Simulation summary

As measured, NiAl (Pm-3m) has a formation enthalpy of -120 kJ/mol (thermochemical measurement). Within LDA, B2 NiAl [Pm-3m] is found to have a formation energy of -0.70 eV atom⁻¹.
In the lab, Ca2Mg5Si8O22(OH)2 (C2/m) shows a formation enthalpy of -12303 kJ/mol (tremolite, 298.15 K). Within r2SCAN0, Ca2Mg5Si8O22(OH)2 [C2/m] is found to have a formation energy of -3.06 eV atom⁻¹.
PGO [#143] was studied in HSE06, where its formation energy equals -1.42 eV atom⁻¹.
Measurements on GdRh2 (Fd-3m) find a formation enthalpy of -196 kJ/mol, or -0.678 eV per atom (give or take 0.017, by direct synthesis calorimetry). Within PBEsol, GdRh2 [Fd-3m] is found to have a formation energy of -0.71 eV atom⁻¹.
In the lab, NbI5 (phase not stated) shows a formation enthalpy of -0.46761 eV/atom (298 K). Within r2SCAN0, niobium(V) iodide [#2] is found to have a formation energy of -0.58 eV atom⁻¹.
Within BLYP, Mn5Si3-type Si3Y5 is found to have a formation energy of -0.67 eV atom⁻¹.
Within vdW-DF-cx, thallium mercury chloride (TlHgCl3) [#62] is found to have a formation energy of -0.89 eV atom⁻¹.
In experiments on CaMg2 (P63/mmc), the formation enthalpy is -40.18 kJ/mol (calorimetry). C14 CaMg2 was studied in PBE+D3, where its formation energy equals -0.12 eV atom⁻¹.